Computed values

formula & symmetry & case & method & remark & result & expt. \\
\hline
Al$_3$BN$_4$ & - & sheet & PET-OMAD-S (machine-learned potential) & - & mean in-plane Young's modulus of the sheet 130.6 N/m & - \\
ZrPI & No. 156 & sheet, N = 2 layers & HSE06 & doubtful & ionization energy 7.03 eV & - \\
WMoO$_6$ & No. 99 & substitutional tantalum on the tungsten site (Ta$_{W}$), substitution level 1/4 & PBE & - & lattice constant a 5.358 Å; lattice constant c 4.059 Å; mean distance from the doped site to its 5 nearest neighbours 1.948 Å; change in volume per atom 0.839 % & - \\
YAlO$_3$ & No. 74 & - & PBEsol & - & lattice constant a 5.197 Å; lattice constant b 7.416 Å; lattice constant c 5.241 Å & - \\
HfMoN$_2$ (11$\bar{2}$0) surface & No. 187 & 9.0 Å thick layer & PBEsol & - & density of states within about 0.2 eV of the Fermi level 0.546 states/eV per atom & - \\
monoclinic CrCl$_3$ & - & - & rSCAN & - & net moment 0.75 μB/atom & CrCl3 (rhombohedral low-temperature phase, R-3): saturation moment per atom = 0.75 μB (in a saturating field, 2 K, magnetization) \\
SnSi4C5 & R3m & - & r2SCAN & doubtful: it includes the strain energy of another functional's geometry & energy of formation -0.02 eV/atom & - \\
IrSn$_2$ (111) surface & No. 225 & 11.0 Å thick layer & LDA & - & work function 4.53 eV & - \\
Ti$_4$CN$_3$ & No. 65 & neutral oxygen interstitial defect (O$_{i}$), relative to the pure elements, supercell of 32 atoms & SevenNet-l3i5 (machine-learned potential) & - & defect formation energy 0.75 eV & - \\
vacancy-ordered double perovskite Rb$_2$PdCl$_6$ & - & - & PBEsol & - & calculated band gap 1.15 eV & - \\
thortveitite-type In$_2$Si$_2$O$_7$ (110) surface & - & 10.5 Å thick layer & PBE & - & electron affinity 5.16 eV & - \\
Y$_2$TaNbO$_8$ & No. 3 & substitutional nitrogen on the oxygen site (N$_{O}$) (site 3 of 4), 12.5% N doping & r2SCAN & - & net spin moment of the cell 1 μB & - \\
GaAl$_2$N$_3$ & No. 8 & neutral oxygen interstitial defect (O$_{i}$), 36 atoms/cell & PBEsol & - & largest shift of a host atom 0.551 Å & - \\
cubic Laves phase ZrV$_2$ & - & substitutional titanium on the zirconium site (Ti$_{Zr}$), 12.5% Ti doping & AM05 & doubtful & density of states within about 0.4 eV of the Fermi level 1.726 states/eV per atom & - \\
PtNiSi$_2$ & No. 26 & - & r2SCAN & - & energy of formation -0.58 eV/atom & - \\
zinc blende SiGe (110) surface & - & 7.9 Å film with H-terminated surfaces & PBEsol & - & electron affinity 3.39 eV & - \\
Mo & Im-3m & (110) surface, 6.7 Å film & MEAM (force field) & - & surface energy 2.84 J/m2 & Mo (bcc, Im-3m): mean surface energy = 2.2 J/m² \\
MgO & - & (110) film, roughly 10 angstroms thick & RPBE & - & electron affinity 2.37 eV & - \\
Bi$_4$S$_4$ICl$_3$ & No. 6 & - & SevenNet-0+D3(BJ) (machine-learned potential) & - & shear modulus (Hill average) 8.27 GPa; Young's modulus (Hill average) 22.12 GPa; highest zone-centre vibration of the computed cell 272.0 cm⁻¹; energy of mixing from BiSCl and BiSI in the Pnma structure 7.530 meV/atom; Poisson's ratio (Hill average) 0.338 & - \\
ScTaO$_4$ & No. 119 & - & WC & - & volume 13.1 Å³/atom & - \\
HfZrN$_2$ (11$\bar{2}$0) surface & No. 187 & 7.9 Å thick layer & PBE & doubtful: it includes the strain energy of another functional's geometry & surface energy 2.53 J/m2 & - \\
ZrO$_2$ & No. 29 & - & r2SCAN0 & - & calculated band gap 6.69 eV & ZrO2 (phase not stated): band gap = 5.8 eV (indirect) \\
ZrSeTe & No. 156 & - & r2SCAN+D3(BJ) & - & lattice constant a 3.886 Å; lattice constant c 6.480 Å & - \\
α-GeSe & - & sheet, N = 2 layers & rev-vdW-DF2 & - & calculated smallest direct gap 0.990 eV & GeSe (Pnma): smallest direct gap = 1.52 eV (nanostructure, 4 layers, diffuse reflectance) \\
CaCu$_4$Pt & No. 187 & - & PBEsol & - & volume 15.1 Å³/atom & - \\
HfZrS4 & P21/m & - & PBE+D3(BJ) & - & lattice constant a 5.735 Å; lattice constant b 3.618 Å; lattice constant c 12.52 Å; density 5.087 g/cm³; mean distance to the nearest neighbour 2.542 Å; β of the conventional cell 90.02 ° & - \\
In$_2$GaAl$_2$N$_5$ & No. 160 & substitutional lead on the indium site (Pb$_{In}$) (site 2 of 2), substitution level 1/6 & PBEsol & doubtful & net spin moment of the cell 0.442 μB; largest spin moment on one atom 0.111 μB & - \\
WMoO2S2 & P-6m2 & - & r2SCAN+SOC & - & density of states within about 0.4 eV of the Fermi level 0.129 states/eV per atom & - \\
In$_2$AlAsSb$_2$ (11$\bar{2}$0) surface & No. 156 & 6.6 Å thick layer & PBEsol & - & calculated smallest direct gap 0.431 eV & - \\
ZrTiO$_4$ (010) surface & No. 11 & 3.6 Å thick layer & PBEsol & - & mean distance to the nearest neighbour 1.882 Å; distance between the film's outermost nuclei 2.327 Å; shortest distance between two atoms 1.809 Å & - \\
GaAl & No. 12 & - & PBEsol & - & volume 16.9 Å³/atom & - \\
Hf$_3$Zr$_2$N$_5$ & No. 12 & neutral nitrogen vacancy (V$_{N}$) (site 1 of 3), 30 atoms/cell & r2SCAN & - & mean outward shift of the defect site's first shell of neighbours 0.042 Å; largest shift of a host atom 0.051 Å & - \\